First-principles data

| Crystal | Space group | Case | Functional | Remark | Result | lab value |
|---|---|---|---|---|---|---|
| Al6P5N | P31m | - | PBE | - | hole mass (harmonic mean over directions) 0.435 m_e; shear modulus (Hill average) 50.30 GPa; Young's modulus (Hill average) 127.2 GPa; elastic constant C11 163.5 GPa; elastic constant C12 61.02 GPa | - |
| Cd1 Pb1 Te2 | No. 160 | in the CdHgTe2 lattice | PBEsol | - | mean distance to the nearest neighbour 2.768 Å; mean distance from the Pb site to its 4 nearest neighbours 2.974 Å | - |
| Ge2 O5 Zn1 | No. 63 | - | rigid-ion Morse (force field) | - | volume 10.6 Å³ per atom | - |
| Fe1 Mg1 O3 | No. 148 | biaxially strained by +1% in the (0001) plane | PBE | - | volume 9.9 Å³ per atom | - |
| Mg5Eu9Ni4 | P4/mmm | - | PBE+U | - | volume 28.8 Å³ per atom | - |
| RuTe2 | Pa-3 | +2% biaxial strain in the (001) plane | PBE | doubtful: the gap is so narrow that the bands may be crossed or inverted | calculated band gap 0.12 eV | unstrained RuTe2 (Pa-3): band gap 0.39 eV (single crystal, optical absorption) |
| bcc Nb | - | - | PBE | - | volume 18.0 Å³ per atom | volume 18.07 Å³/atom (diffraction) |
| GeSb4Se4 | P-3m1 | - | LDA | - | bulk modulus 50 GPa | - |
| K2 Se5 Sn2 | No. 15 | biaxially strained by +2% in the (010) plane | PBE0@PBE | - | calculated band gap 2.22 eV | - |
| N6 Nb4 Ta1 V1 | No. 174 | +2% [1-100] uniaxial strain, lateral dimensions fixed | PBEsol | - | calculated band gap 0.00 eV | - |
| Ca2Fe7P4 | Pmn21 | - | PBE | - | formation energy -0.58 eV per atom | - |
| Fe3PtNi3 | R3m | +1.2% biaxial strain in the (0001) plane | PBE | - | density of states within about 0.2 eV of the Fermi level 1.015 states/eV per atom; spin polarisation near the Fermi level -66.55 %; largest spin moment on one atom 2.797 μB; mean in-plane stress, positive in tension 3.872 GPa | - |
| O8 Si3 Ti1 | No. 115 | - | r2SCAN | - | lattice constant a 5.377 Å; lattice constant c 7.714 Å; density 1.937 g/cm³; mean distance to the nearest neighbour 1.625 Å; shortest distance from Ti to its first shell of neighbours 1.787 Å; longest distance from Ti to its first shell of neighbours 1.787 Å | - |
| Bi2 Pb2 Se5 | No. 164 | biaxially strained by -1% in the (0001) plane | rev-vdW-DF2 | - | volume 28.8 Å³ per atom | - |
| Fe5Co3Ni2 | Cmmm | - | r2SCAN | doubtful: it includes the strain energy of another functional's geometry | formation energy -0.03 eV per atom | - |
| ordered SbAsSe1.5Te1.5 | No. 6 | - | PBE+D3(BJ) | - | formation energy -0.08 eV per atom | - |
| MgCdZn2O4 | Amm2 | +1.5% uniaxial strain along [010], other dimensions held | PBE | - | mean distance to the nearest neighbour 2.022 Å; shortest distance from Cd to its first shell of neighbours 2.156 Å; longest distance from Cd to its first shell of neighbours 2.260 Å | - |
| C1 Ge2 Pb3 | No. 156 | - | PBEsol | - | density of states within about 0.2 eV of the Fermi level 0.250 states/eV per atom; shear modulus (Hill average) 19.53 GPa; Young's modulus (Hill average) 51.73 GPa; elastic constant C11 73.96 GPa; elastic constant C12 37.05 GPa; elastic constant C13 32.24 GPa | - |
| wurtzite CdSe | P63mc | -1.6% biaxial strain in the (11-20) plane | PET-OMAD-S (machine-learned potential) | without LO-TO splitting | highest zone-center phonon frequency 190 cm⁻¹ | - |
| LuIn2GaO6 | R3 | - | SevenNet-l3i5 (machine-learned potential) | - | shear modulus (Hill average) 64.61 GPa; Young's modulus (Hill average) 171.3 GPa; elastic constant C11 275.6 GPa; elastic constant C12 141.1 GPa; elastic constant C13 109.0 GPa; elastic constant C33 221.9 GPa | - |
| O4 Sc1 Ta1 | No. 36 | - | PBE | - | volume 12.9 Å³ per atom | - |
| ordered Mg0.5Zn0.5O | No. 156 | under biaxial strain of -3% in the (10-10) plane, other dimensions fixed | PBEsol | - | calculated band gap 2.56 eV | Mg0.5Zn0.5O (alloy): band gap 4.5 eV (film) |
| Al3 As1 P2 | No. 156 | - | PBE | - | lowest optical phonon at the zone centre (negative if imaginary) 78.62 cm⁻¹; mean electronic relative permittivity 8.567; long-wavelength refractive index (mean over directions) 2.927; birefringence (extraordinary less ordinary index) -0.002 | - |
| Al4 Co1 Cu1 Ni2 | No. 47 | - | PW91 | - | density of states within about 0.2 eV of the Fermi level 0.460 states/eV per atom | - |
| Au1 Bi1 Se2 | No. 156 | - | PBE | - | density of states within about 0.2 eV of the Fermi level 0.256 states/eV per atom; mean Fermi velocity 4.373 10⁵ m/s | - |
| orthorhombic MgGeN2 | No. 33 | ε_[010] = +1%, uniaxial | PBEsol | - | lattice constant a 5.477 Å; lattice constant b 6.686 Å; lattice constant c 5.160 Å; density 4.392 g/cm³; mean distance to the nearest neighbour 1.916 Å; shortest distance from Ge to its first shell of neighbours 1.855 Å | MgGeN2 (wurtzite-derived orthorhombic, Pna21): a = 5.494, b = 6.611, c = 5.166 Å (powder, on the paper's own axes); unstrained MgGeN2 (Pna21): density 4.41 g/cm³ (X-ray density, X-ray powder diffraction) |
| Cd1 O3 Si1 | No. 12 | - | PBE+D3(BJ) | doubtful | hole mass (harmonic mean over directions) 2.214 m_e | - |
| Co1 Fe1 | No. 12 | in the RuCo lattice | PBEsol | - | net magnetic moment 2.23 μB per atom | Co1 Fe1 (Pm-3m): net moment 2.42 μB/atom (at room temperature, by vibrating sample magnetometry, on an annealed powder) |
| Cl3 Sb1 | - | 2D slab | PBE | - | electron affinity 4.47 eV | - |
| ordered W0.75Mo0.25Si2 | No. 10 | +2.4% [001] uniaxial strain, lateral dimensions fixed | PET-OMat-S (machine-learned potential) | - | energy relative to the unstrained cell 9.831 meV/atom; uniaxial stress, positive in tension 9.394 GPa | - |
| O2 Si1 | No. 15 | ε_[010] = -3%, uniaxial | PBEsol | - | lattice constant a 8.980 Å; lattice constant b 4.823 Å; lattice constant c 8.748 Å; density 2.292 g/cm³; mean distance to the nearest neighbour 1.615 Å; shortest distance from O to its first shell of neighbours 1.610 Å | unstrained O2 Si1 (phase not stated): density 2.65 g/cm³ (crystalline) |
| CuCoAl2 | Fm-3m | - | SevenNet-0 (machine-learned potential) | - | formation energy -0.41 eV per atom | - |